Within LDA, MoHfC2 in P-3m1 is found to have a DOS within ~0.2 eV of EF of 0.389 states/eV per atom and a Fermi velocity averaged over the Fermi surface of 3.403 10⁵ m/s.
Within PBEsol, rock-salt CaS in Fm-3m is found to have a volumetric mass density of 2.668 g/cm³, a mean nearest-neighbour distance of 2.821 Å, a lattice parameter a of 5.642 Å and a mean Ca-site bond distance (CN = 6) of 2.821 Å. Experimentally, it has a density of 2.6 g/cm³ (cubic) and a = 5.68 Å (cF8).
CaSSe4 in Cmcm was studied in HSE06+D3(BJ), where its calculated band gap Eg equals 0.00 eV.
Within PBEsol, Ru3TaAl2 in P4/mmm, #123 is found to have a room-temperature resistivity of 8.9 micro-ohm cm.
Within PET-OMat-S (machine-learned potential), SnCoNb in F-43m, #216 is found to have an average lattice thermal conductivity at 300 K of 16.52 W/m·K and an isotropic average of the lattice thermal conductivity tensor at 300 K in the absence of isotopic disorder of 16.90 W/m·K. Experiment gives it a thermal conductivity of 9.8 W/(m K) (polycrystal, 323 K, less the electrons' part, laser flash).
ordered ZnS0.5Te0.5 in P-4m2, #115 (+1.2% isotropic strain within the (001) plane) was studied in PBEsol, where its lattice parameter a equals 4.100 Å, its lattice constant c equals 5.606 Å, its volumetric mass density equals 5.118 g/cm³, its mean nearest-neighbour distance equals 2.436 Å, its shortest Te nearest-neighbour distance equals 2.592 Å and its maximum distance from Te to its first-shell neighbors equals 2.592 Å.
Within PBEsol+D3, InAl2P2As in I-4m2 (-3% biaxial strain in the (001) plane) is found to have a calculated smallest direct gap of 1.781 eV.
NbTi2CN2 in I4/mmm, #139 was studied in PBEsol, where its room-temperature resistivity equals 17.6 micro-ohm cm.
luzonite-type In0.25Ga0.75P in P-43m, #215 was studied in LDA, where its energy of mixing ΔE_mix (reference states: InP and GaP, both in space group F-43m) equals 16.27 meV atom⁻¹.
Within r2SCAN, NbZr2TiN4 in P-6m2, #187 is found to have a ΔHf of -1.69 eV/atom.
LaPd2As2 in I4/mmm was studied in PBE (remark: doubtful: it includes the strain energy of another functional's geometry), where its ΔHf equals -0.89 eV/atom.
Within PET-OMAD-S (machine-learned potential), hR3-CaSi2 is found to have a Hill shear modulus of 44.36 GPa, a VRH-averaged elastic modulus E of 107.5 GPa, a C11 of 125.0 GPa, a C12 of 40.71 GPa, a C13 of 26.06 GPa and a C33 of 124.8 GPa.
Within PBEsol, cubic BP (-3% isotropic strain within the (111) plane) is found to have an average volume per atom of 11.0 Å3/atom. In the lab, unstrained BP (F-43m) shows a volume of 11.77 Å³/atom (diffraction).
ordered AlP0.5Sb0.5 in P3m1, #156 (P = 1 GPa) was studied in r2SCAN+D4, where its average volume per atom equals 24.1 Å3/atom.
hexagonal close-packed La was studied in optB88-vdW (remark: doubtful), where its DOS within ~0.2 eV of EF equals 1.909 states/eV per atom.
β-SiC was studied in r2SCAN, where its calculated smallest direct gap equals 5.061 eV. When it is measured, the smallest direct gap is 6.0 eV (3C, 298 K).